Simulation summary

We ran r²SCAN on Ga2S3 (space group R-3) (remark: doubtful) and found that its static k value is 27.9. When Ga2S3 (γ, F-43m) is measured, the static permittivity is 7.5 (298 K, infrared reflectivity).

When NbTi2MoB4 (space group Amm2) is calculated with HSE, the E_f is -0.92 eV atom⁻¹.

When Zn2AsN3 (space group Cmc21) is calculated with DD-RSH-CAM, the theoretical band-gap energy is 3.58 eV.

When ordered Cs0.5Rb0.5NaZr0.5Ti0.5O3 (space group Amm2) is calculated with r²SCAN, the average high-frequency dielectric constant is 3.191 and the n_avg (long-wavelength limit, mean over directions) is 1.786.

We ran DFT-LDA on Y2ZnGeN4 (space group I-4) (remark: doubtful) and found that its CBM effective mass is 0.45 m_e.

When ZrAuGa (space group C2/m) is calculated with BEEF-vdW, the average volume per atom is 18.8 Å³/atom.

We ran WC on MgTa2O6 (space group Imm2) and found that its theoretical lowest direct band-gap energy E_dir is 2.979 eV. Experimentally, MgTa2O6 (P42/mnm) has a band gap of 4.28 eV (absorption edge in optical transmission).

When CsVTeSe2 (space group P-1) is calculated with MACE-MPA-0 (machine-learned potential), the arithmetic mean of the Voigt and Reuss shear moduli is 4.18 GPa, the aggregate Young's modulus Y (VRH) is 11.11 GPa, the maximum zone-centre vibrational frequency of the computational cell is 280.8 cm^-1, the ν_H is 0.329, the longitudinal sound speed in the polycrystalline material is 1.937 km s⁻¹ and the polycrystalline transverse sound velocity is 0.977 km s⁻¹.

When La2Ni2Al (space group Immm) is calculated with SevenNet-l3i5 (machine-learned potential), the bulk modulus B_0 is 72 GPa.

When W2SiP (space group P4mm) is calculated with AM05, the electronic DOS in a window of about ±0.2 eV centered on the Fermi energy is 0.286 states/eV per atom and the avg. Fermi velocity v_F is 6.320 10⁵ m/s.

When Cd4Co (space group I4/m) is calculated with GGA-PBEsol, the bulk modulus B_0 is 70 GPa.

We ran r2SCAN+D3(BJ)-ATM on SrCu2SiS4 (space group I-42m) (+2.4% equibiaxial strain in (001)) and found that its static k value is 10.6.

When MoNi (space group Pmma) is calculated with PET-OMAD-S (machine-learned potential) (remark: without LO-TO splitting), the highest Γ-point phonon frequency is 250 cm^-1.

We ran PET-OMat-S (machine-learned potential) on Cu2HgO4 (space group I41/amd) and found that its average κ_L at room temperature is 4.649 W/(m·K), its κ_L perpendicular to c at room temperature is 6.842 W/(m·K), its κ_L along the c axis at room temperature is 0.263 W/(m·K) and its lattice thermal conductivity (κ_xx + κ_yy + κ_zz)/3 at room temperature with one isotope per element is 4.778 W/(m·K).

We ran r²SCAN on zincblende NiN and found that its average volume per atom is 9.8 Å³/atom.

We ran GGA-PBEsol on ordered Hf0.5Zr1.5Pd (space group P4mm) (external pressure of 4 GPa) (remark: without LO-TO splitting) and found that its highest Γ-point phonon frequency is 234 cm^-1.

When W2CGe (space group R3m) is calculated with SevenNet-0 (machine-learned potential), the average volume per atom is 13.2 Å³/atom.

When Ta2FeCoPt4 (space group Cmmm) is calculated with PET-OMat-S (machine-learned potential), the frequency of the lowest Γ-point optical mode (negative values denote imaginary frequencies) is 65.74 cm^-1.

When BaSrAg2P2 (space group P-3m1) (-3.6% biaxial strain in the (0001) plane) is calculated with PBEsol+SOC (remark: without LO-TO splitting), the highest Γ-point phonon frequency is 292 cm^-1.

We ran MACE-MPA-0 (machine-learned potential) on V6PdSb (space group Pm-3) and found that its bulk modulus B_0 is 139 GPa.

We ran r²SCAN on BaSr2ZnSi2O8 (space group P-3m1) (-0.75% equibiaxial strain in (11-20)) and found that its strain-induced change in total energy is 1.088 meV/atom and its average of the two in-plane principal stresses (tension taken as positive) is -1.792 GPa.

We ran GGA-PBEsol on AgAlC4P2N2 (space group Cmm2) (remark: without LO-TO splitting) and found that its highest Γ-point phonon frequency is 2231 cm^-1.

When ordered AlSb0.5As0.5 (space group P4/mmm) (ε = +2.4% along [110], all other strain components zero) is calculated with r²SCAN (remark: doubtful), the strain-induced change in total energy is 4.485 meV/atom.

We ran GGA-PBEsol on Sr4Ag3AuBi4 (space group Cm) and found that its average volume per atom is 28.3 Å³/atom.